{"compound": "trigonal RbAg3Te2", "space_group": "P-3m1, no. 164", "method": "PBEsol", "volume [Å³/atom]": 34.3, "expt.": "RbAg3Te2 (C2/m): volume = 28.47 Å³/atom (diffraction)"}
{"compound": "tetragonal Mg2ScPt3", "space_group": "P4/mmm, no. 123", "method": "vdW-DF-cx", "density of states within about 0.2 eV of the Fermi level [states/eV per atom]": 0.298}
{"compound": "Ca2Pd3Si", "space_group": "R-3m", "system": "-1% biaxial strain in the (11-20) plane", "method": "PBEsol", "volume [Å³/atom]": 17.5}
{"compound": "orthorhombic ScAlB4", "space_group": "Pmmm, no. 47", "method": "PET-OMAD-S (machine-learned potential)", "volume [Å³/atom]": 9.1}
{"compound": "monoclinic K2MgZn2Se4", "space_group": "C2/m, no. 12", "method": "LDA", "formation energy [eV/atom]": -1.06}
{"compound": "orthorhombic InGaAl2Sb4", "space_group": "Pmm2, no. 25", "method": "PBEsol", "longitudinal speed of sound in a polycrystal [km/s]": 4.173, "transverse speed of sound in a polycrystal [km/s]": 2.338, "elastic Debye temperature [K]": 248.6}
{"compound": "rhombohedral MgCaO2", "space_group": "R-3m, no. 166", "system": "under biaxial strain of -1.6% in the (0001) plane", "method": "r2SCANh", "calculated smallest direct gap [eV]": 6.268}
{"compound": "paraelectric barium aluminate", "method": "HSE06", "remark": "doubtful: the result may have an error that comes from the set-up or the analysis; without LO-TO splitting", "highest zone-center phonon [cm-1]": 974}
{"compound": "orthorhombic K2NaLiSSe", "space_group": "Pmm2, no. 25", "system": "under biaxial strain of -1% in the (100) plane", "method": "PBEsol", "static dielectric constant": 9.7}
{"compound": "tetragonal LaBi2O4Br", "space_group": "P4/mmm, no. 123", "method": "rev-vdW-DF2", "calculated smallest direct gap [eV]": 1.609}
{"compound": "C14 Be2V", "space_group": "P63/mmc, no. 194", "method": "r2SCAN", "resistivity at 300 K [μΩ cm]": 26.5}
{"compound": "YGa", "space_group": "Cmcm", "method": "optB88-vdW", "remark": "doubtful", "mean Fermi velocity [10⁵ m/s]": 2.656}
{"compound": "cubic LiYPdSi", "space_group": "F-43m, no. 216", "method": "r2SCAN", "lowest optical phonon at the zone centre (negative if imaginary) [cm⁻¹]": 149.6}
{"compound": "orthorhombic barium cuprate", "space_group": "Cmmm, no. 65", "method": "r2SCAN", "volume [Å³/atom]": 15.1}
{"compound": "tetragonal In4BiSb2Se", "space_group": "I-42m, no. 121", "system": "under biaxial strain of -1% in the (100) plane", "method": "HSE06", "volume [Å³/atom]": 35.6}
{"compound": "monoclinic Al2S2ClBr", "space_group": "Cm, no. 8", "method": "rVV10", "volume [Å³/atom]": 25.0}